In the lab, Co (Fm-3m) shows a volume of 11.13 Å³/atom (diffraction). According to LDA, body-centered cubic Co has a V/N of 10.2 Å3/atom.

According to GGA-PBE, tetragonal ordered Hf0.25Zr0.75O2 (P-4m2) (biaxial ε∥ = +3%, (001) plane) has a V/N of 12.0 Å3/atom.

Experiment gives unstrained LiC (Immm) a volume of 11.99 Å³/atom (diffraction). At the GGA-PBEsol level, orthorhombic LiC (Immm) (biaxial ε∥ = +1%, (010) plane) shows a V/N of 11.6 Å3/atom.

At the MACE-MPA-0 (machine-learned potential) level, hexagonal NbV4C3 (P63/mmc) (at a pressure of 5 GPa) shows a V/N of 10.8 Å3/atom.

In experiments on unstrained Rh (Fm-3m), the volume is 13.75 Å³/atom (diffraction). According to MEAM (force field), hcp Rh (P63/mmc) (+0.8% uniaxial strain along [11-20]) has a V/N of 13.8 Å3/atom.

According to GGA-PBEsol, hexagonal Ni4CdGe (P-6m2) has a V/N of 12.3 Å3/atom.

At the SevenNet-0 (machine-learned potential) level, orthorhombic Ta2W2CN3 (Imm2) shows a V/N of 10.8 Å3/atom.

At the MACE-MPA-0 (machine-learned potential) level, monoclinic Hf3Zr2TiN6 (Cm) (+1% uniaxial strain parallel to [100]) shows a V/N of 11.6 Å3/atom.

At the PET-OMat-S (machine-learned potential) level, trigonal PtIrNi2Si2 (P3m1) shows a V/N of 13.4 Å3/atom.

According to GGA-PBEsol, rhombohedral MgZn4S4Se (R3m) has a V/N of 20.5 Å3/atom.

At the GGA-PBEsol level, orthorhombic Ti3NbCo12 (Cmmm) (at a pressure of 10 GPa) shows a V/N of 10.7 Å3/atom.

At the r²SCAN level, monoclinic CuAl3 (C2/m) (-1.2% uniaxial strain parallel to [100]) shows a V/N of 14.6 Å3/atom.

At the r²SCAN level, Cd5MgS5Se (P3m1) (at 0.5 GPa) shows a V/N of 25.3 Å3/atom.

At the EAM (force field) level, monoclinic Fe7Co5Ni2 (P2/m) (-2% uniaxial strain parallel to [001]) shows a V/N of 11.4 Å3/atom.

At the GGA-PBE level, hexagonal Lu2Fe12P7 (P-6) shows a V/N of 11.8 Å3/atom.

In the lab, unstrained SiO2 (P3221) shows a volume of 12.55 Å³/atom (diffraction). At the non-SCC DFTB (tight binding) level, α-quartz SiO2 (P3221) (biaxial ε∥ = -0.5%, (0001) plane) shows a V/N of 12.2 Å3/atom.

In experiments on Ge (Fd-3m), the volume is 22.63 Å³/atom (298 K, diffraction). At the LAK level, 4H-Ge shows a V/N of 24.3 Å3/atom.

At the PET-MAD-S 1.6 (machine-learned potential) level, orthorhombic CoNi2Si6 (Immm) (+2% uniaxial strain parallel to [010]) shows a V/N of 12.8 Å3/atom.

At the GGA-PBEsol level, SiGe (Cc) (-2% biaxial strain in the (010) plane) shows a V/N of 20.8 Å3/atom.

At the GGA-PBE level, LiSbSe2 (Cmme) shows a V/N of 23.6 Å3/atom.

At the GGA-PBEsol level, trigonal PdCuCoSn (P3m1) shows a V/N of 15.8 Å3/atom.

At the SevenNet-l3i5 (machine-learned potential) level, Al2PbSnO6 (Pmm2) shows a V/N of 18.1 Å3/atom.

As measured, NbCo2 (Fd-3m) has a volume of 12.95 Å³/atom (diffraction). According to GGA-PBE, C15 NbCo2 (Fd-3m) has a V/N of 12.7 Å3/atom.

At the PET-MAD-S 1.6 (machine-learned potential) level, HfZr3C4 (P4/mmm) (+0.5% biaxial strain in the (001) plane) shows a V/N of 13.1 Å3/atom.